{"compound": "Mg7Ge9O24", "space_group": "R3", "method": "r²SCAN", "volume per atom [Å³ per atom]": 10}
{"compound": "Ba2Sr4Al3Sb3O18", "space_group": "P-3m1", "method": "r²SCAN", "volume per atom [Å³ per atom]": 12}
{"compound": "RbAg2Au3", "space_group": "P6/mmm", "method": "r²SCAN", "volume per atom [Å³ per atom]": 22}
{"compound": "TiS", "space_group": "R3m", "method": "r²SCAN+rVV10", "volume per atom [Å³ per atom]": 16, "measured": "TiS (R-3m): volume = 14.86 Å³/atom (diffraction)"}
{"compound": "Si39C41", "space_group": "P1", "method": "r²SCAN", "volume per atom [Å³ per atom]": 10}
{"compound": "Ta5H4S2", "space_group": "I4/mmm", "method": "r²SCAN", "volume per atom [Å³ per atom]": 12}
{"compound": "ThZr2N4", "space_group": "Pnma", "method": "r²SCAN", "volume per atom [Å³ per atom]": 13}
{"compound": "RbSbS3", "space_group": "Pbcm", "method": "r²SCAN+rVV10", "volume per atom [Å³ per atom]": 30}
{"compound": "HfTiIr2", "space_group": "P4/mmm", "method": "r²SCAN", "volume per atom [Å³ per atom]": 16}
{"compound": "Na8GaAl4HSi6BO26F", "space_group": "P1", "method": "r²SCAN", "volume per atom [Å³ per atom]": 13}
{"compound": "NaY11Zr3TcO24", "space_group": "P1", "method": "r²SCAN", "volume per atom [Å³ per atom]": 14}
{"compound": "Sr3Sc4O9", "space_group": "R3", "method": "r²SCAN", "volume per atom [Å³ per atom]": 14}
{"compound": "MgAl2S4", "space_group": "P4_122", "method": "r²SCAN+rVV10", "volume per atom [Å³ per atom]": 18, "measured": "MgAl2S4 (Pnma): volume = 19.10 Å³/atom (diffraction)"}
{"compound": "BiS", "space_group": "P-3m1", "method": "r²SCAN+rVV10", "volume per atom [Å³ per atom]": 28}
{"compound": "BaLa2ZnSe5", "space_group": "P2_1/c", "method": "r²SCAN+rVV10", "volume per atom [Å³ per atom]": 29}
{"compound": "GaTi17O36", "space_group": "Cmmm", "method": "r²SCAN", "volume per atom [Å³ per atom]": 10}
{"compound": "LiSr3Ca2YMg11N12", "space_group": "Cm", "method": "r²SCAN", "volume per atom [Å³ per atom]": 14}
{"compound": "ThMgAl44Si14", "space_group": "P2", "method": "r²SCAN", "volume per atom [Å³ per atom]": 16}
{"compound": "BaPd2Sn", "space_group": "Pnma", "method": "r²SCAN", "volume per atom [Å³ per atom]": 24}
{"compound": "PdAlTe2", "space_group": "R-3m", "method": "r²SCAN+rVV10", "volume per atom [Å³ per atom]": 26}
{"compound": "LaSc8Ge2S8", "space_group": "P2/m", "method": "r²SCAN", "volume per atom [Å³ per atom]": 21}
{"compound": "TaW", "space_group": "Cmmm", "method": "r²SCAN+rVV10", "volume per atom [Å³ per atom]": 17}
{"compound": "Ag15Cu8Hg(PO4)8", "space_group": "P1", "method": "r²SCAN", "volume per atom [Å³ per atom]": 13}
{"compound": "K3MoO5", "space_group": "P4/nmm", "method": "HSE06", "volume per atom [Å³ per atom]": 21}
{"compound": "NiHf15O32", "space_group": "P1", "method": "r²SCAN", "volume per atom [Å³ per atom]": 11}
{"compound": "Ti10Hg7N6", "space_group": "P63/mmc", "method": "r²SCAN", "volume per atom [Å³ per atom]": 14}
{"compound": "Sb", "space_group": "Cmce", "system": "no spin", "method": "r²SCAN+rVV10", "volume per atom [Å³ per atom]": 32, "measured": "Sb (R-3m): volume = 30.20 Å³/atom (diffraction)"}
{"compound": "B4ON3F", "space_group": "Pnma", "method": "r²SCAN+rVV10", "volume per atom [Å³ per atom]": 9}
{"compound": "MgZn2O3", "space_group": "Cmc21", "method": "r²SCAN", "volume per atom [Å³ per atom]": 12}
{"compound": "AgCdBeAlS4", "space_group": "Pc", "method": "r²SCAN+rVV10", "volume per atom [Å³ per atom]": 20}
{"compound": "MnGeO4", "space_group": "Cmmm", "method": "r²SCAN+U", "volume per atom [Å³ per atom]": 9}
{"compound": "NaLiF2", "space_group": "P4/mmm", "method": "r²SCAN", "volume per atom [Å³ per atom]": 10}